Benchmark for LiRuF6 (R-3)

Lattice constant a: calculated: DFT-r2SCAN 5.031 Å; DFT-PBE 5.297 Å; DFT-HSE06 5.316 Å | expt.: 5.074 Å (299 K, synchrotron powder XRD)
Lattice constant c: calculated: DFT-PBE 13.65 Å; DFT-r2SCAN 13.5 Å; DFT-HSE06 13.49 Å | expt.: 13.524 Å (299 K, synchrotron powder XRD)